Simulation summary

WMoCo₂Al₄ in No. 25, +0.5% equibiaxial strain in (001) / DFT-PBE (remark: not the ground state) / distance from cobalt to the furthest atom in its first coordination sphere 2.935 Å / perpendicular strain ε⊥ along the (001) normal -0.486 %
InNbO4 in Cmmm / PET-OMat-S (machine-learned potential) / cell volume per atom 13 Å³ per atom; vs experiment: InNbO4 (P2/c): volume = 11.96 Å³/atom (diffraction)
wurtzite aluminium nitride in No. 186 / GW (G0W0 from PBE) / calculated E_gap 5.6 eV; vs experiment: band gap = 6.0 eV (hexagonal)
BaSrTa₂O₆ in No. 123 / MACE-MPA-0 (machine-learned potential) / heat of formation -3.0 eV atom⁻¹
InGa2AlO6 in R3, R3 order with 42% unlike pairs / PBE+D3(BJ) (remark: doubtful: it includes the strain energy of another functional's geometry) / energy per atom referenced to the R3-ordered phase with 100% unlike pairs 5.399 meV atom⁻¹
Ca₂Pb₃Sn₃ in No. 115, -0.75% equibiaxial strain in (001) / PET-OMAD-S (machine-learned potential) / cell volume per atom 27 Å³ per atom
Rb₆O₂ClI in No. 123 / DFT-PBE / calculated E_gap 0.5 eV
δ-titanium(III) nitride, +1.5% [110] uniaxial strain / WC / calculated E_gap 0.0 eV; vs experiment: unstrained TiN (rock-salt (B1), Fm-3m): band gap = 0 eV (a metal, no gap)
L12 Pt3In in Pm-3m / revPBE / DOS near EF (about ±0.2 eV) 0.792 states/eV per atom / Fermi-surface average of vF 3.808 10⁵ m/s
GeSiP₂Cl₂ in No. 25 / r2SCAN+rVV10 / DOS near EF (about ±0.2 eV) 0.310 states/eV per atom
ordered Ta₀.₅Nb₀.₅C in No. 12, +1.6% [001] uniaxial strain / DFT-PBEsol / calculated E_gap 0.0 eV
ordered Sc₀.₅Ga₀.₅N in No. 164 / DFT (LDA) / calculated E_gap 0.4 eV